r²SCAN+D3(BJ) run on C14H14B2N2O12Pt (P-1, #2), at 3 gigapascals finished: V/N = 8.6 Å3/atom [experiment: C14H14B2N2O12Pt (P-1) at ambient pressure: volume = 10.03 Å³/atom (173 K, diffraction)]
evGW@r²SCAN run on MgMnCl6 (P312) finished: calculated band gap = 3.45 eV